{"compound": "Cu2 Ge1 Hg1 S3 Se1", "space_group": "Cm", "method": "MACE-MPA-0 (machine-learned potential)", "atomic volume [A^3/atom]": 21.4}
{"compound": "Ti2V3Ir", "space_group": "R-3m", "method": "r2SCAN+SOC", "atomic volume [A^3/atom]": 14.8}
{"compound": "TiRuIr2O8", "space_group": "Imm2", "method": "hybrid DFT (HSE06)", "atomic volume [A^3/atom]": 10.4}
{"compound": "Co1 Ru1 Si2 Zr2", "space_group": "C2/m", "method": "DFT (r2SCAN)", "atomic volume [A^3/atom]": 15.4}
{"compound": "Al1 Mo1 Ta1 W1", "space_group": "I4/mmm", "method": "HSEsol", "atomic volume [A^3/atom]": 15.9}
{"compound": "Ir4 Sc3 Ti1", "space_group": "P4/mmm", "method": "PET-MAD-S 1.6 (machine-learned potential)", "atomic volume [A^3/atom]": 16.3}
{"compound": "Ag2 S1 Te2", "space_group": "C2/m", "method": "DFT (PBEsol)", "atomic volume [A^3/atom]": 26.1}
{"compound": "Bi2PoSe2", "space_group": "R3m", "method": "r2SCAN+D3(BJ)", "atomic volume [A^3/atom]": 31.2}
{"compound": "Cu5 Pd3 Sn3", "space_group": "Cm", "method": "DFT (r2SCAN)", "atomic volume [A^3/atom]": 15.1}
{"compound": "O2 Zr1", "space_group": "Pbcn", "method": "DFT (PBEsol)", "atomic volume [A^3/atom]": 12.2, "observed": "O2 Zr1 (P21/c): volume = 11.73 Å³/atom (298 K, diffraction)"}
{"compound": "VIr3In2", "space_group": "P4/mmm", "method": "DFT (r2SCAN)", "atomic volume [A^3/atom]": 15.8}
{"compound": "Cu2 Pt3 W1", "space_group": "P4/mmm", "method": "DFT (LDA)", "atomic volume [A^3/atom]": 13.5}
{"compound": "S4 Se1 Te1 W3", "space_group": "Cm", "method": "rev-vdW-DF2", "atomic volume [A^3/atom]": 19.8}
{"compound": "Mo3 W4", "space_group": "C2/m", "method": "MACE-MPA-0 (machine-learned potential)", "atomic volume [A^3/atom]": 15.9}
{"compound": "Mg2Cd4S2Te3Se", "space_group": "C2", "method": "DFT (LDA)", "atomic volume [A^3/atom]": 22.9}
{"compound": "Ag1 Hf1", "space_group": "P4/nmm", "method": "r2SCAN+SOC", "atomic volume [A^3/atom]": 19.3}
{"compound": "Be2 Li1 Na1 P2", "space_group": "P-3m1", "method": "MACE-MPA-0+D3(BJ) (machine-learned potential)", "atomic volume [A^3/atom]": 14.6}
{"compound": "BeZn2TeSe2", "space_group": "Cm", "method": "hybrid DFT (HSE06)", "atomic volume [A^3/atom]": 22.9}
{"compound": "LiInSi2O6", "space_group": "C2/c", "method": "DFT (PBEsol)", "atomic volume [A^3/atom]": 11.3, "observed": "volume = 11.19 Å³/atom (diffraction)"}
{"compound": "Au1 Rb3 Sn4", "space_group": "Pmmn", "method": "r2SCAN+D3(BJ)", "atomic volume [A^3/atom]": 38.5}
{"compound": "As1 Au3 K1 Na2 P1", "space_group": "R3m", "method": "DFT (LDA)", "atomic volume [A^3/atom]": 22.1}
{"compound": "H4NI phase III", "method": "vdW-DF2", "atomic volume [A^3/atom]": 14.7}
{"compound": "CsRbLi2Cd2Te4", "space_group": "C222", "method": "DFT (PBEsol)", "atomic volume [A^3/atom]": 31.9}
{"compound": "Ag1 Cu1 La2", "space_group": "Pmc2_1", "method": "DFT (PBEsol)", "atomic volume [A^3/atom]": 25.4}
{"compound": "TiSe3", "space_group": "P21/m", "method": "r2SCAN+D3(BJ)", "atomic volume [A^3/atom]": 21.6}
{"compound": "Co1 Ge8 Ir7", "space_group": "R3", "method": "DFT (PBEsol)", "atomic volume [A^3/atom]": 14.1}
{"compound": "Ag2 B2 Se3 Te1", "space_group": "P1", "method": "DFT (r2SCAN)", "atomic volume [A^3/atom]": 20.2}
{"compound": "Pb6 S8 Se3 Sn6 Te1", "space_group": "Cm", "method": "DFT (PBEsol)", "atomic volume [A^3/atom]": 25.9}
{"compound": "θ-Fe3C", "method": "SevenNet-0 (machine-learned potential)", "atomic volume [A^3/atom]": 9.5, "observed": "volume = 9.70 Å³/atom (340 K, diffraction)"}
{"compound": "Ag1 Li1 Ni4 Zr4", "space_group": "P4/m", "method": "SevenNet-l3i5 (machine-learned potential)", "atomic volume [A^3/atom]": 16.7}
{"compound": "Br6 Cs1 Dy1 Li1 Rb1", "space_group": "Pmmm", "method": "PET-OMat-S (machine-learned potential)", "atomic volume [A^3/atom]": 35.3}
{"compound": "K3Na3Bi2", "space_group": "P3m1", "method": "DFT (r2SCAN)", "atomic volume [A^3/atom]": 37.5}